We ran MACE-MPA-0 (machine-learned potential) on La$_2$Ni$_8$GaCu in P$\bar{6}$m2 and found that its compression modulus is 126 GPa.
When ordered HgSe$_{0.5}$Te$_{0.5}$ in P3m1 is calculated with GGA-PBE (remark: without LO-TO splitting), the top zone-centre optical mode is 148 cm⁻¹.
When ordered Sn$_{0.5}$Si$_{0.5}$O$_2$ in P2 is calculated with MACE-MPA-0 (machine-learned potential), the volume per atom is 15.9 A^3/atom.
We ran GW (G₀W₀@PBE) on AgLiTa$_2$O$_6$ in Cmmm (at p = 6 GPa) and found that its computed electronic band gap is 2.80 eV.
When Co$_3$PtSi$_4$ in R3 ([0001]–[1$\bar{1}$00] shear strain: +1.2%) is calculated with RPBE, the computed electronic band gap is 0.00 eV.
We ran rVV10 on a sheet of GeSb2Se2Te2 (remark: doubtful) and found that its IP is 5.97 eV.
We ran GGA-PBEsol on Hf$_3$NbO$_8$ in Pm$\bar{3}$m (at p = 3 GPa) (remark: doubtful: the average over energy may be far from the value at the Fermi level itself, and can even change the other way) and found that its DOS near E$_F$ (about ±0.4 eV) is 0.325 states/eV per atom.
We ran r²SCAN on a sheet of CoCrS2Br2 and found that its maximum atom-resolved spin moment is 2.650 μ_B.
When InYO$_3$ in P3m1 (fixed LaYO$_3$ cell) is calculated with HSE06@PBE, the computed electronic band gap is 2.36 eV. As measured, unstrained InYO3 (P63cm) has a band gap of 3.8 eV (powder, diffuse reflectance edge).
We ran CHGNet 0.3.0+D3(BJ) (machine-learned potential) on antiperovskite Ca$_3$SnO in Pm$\bar{3}$m (uniaxial [001] strain of +2.25%) and found that its lowest zone-center optical phonon frequency (negative if imaginary) is -51.31 cm⁻¹.
We ran GGA-PBE on ScNbSi$_2$ in Pmc2$_1$ and found that its DOS near E$_F$ (about ±0.2 eV) is 0.267 states/eV per atom.
When ordered LiCl$_{0.75}$Br$_{0.25}$ in C2/m (biaxially strained by -1.5% in the (001) plane) is calculated with GGA-PBEsol, the computed electronic band gap is 5.50 eV.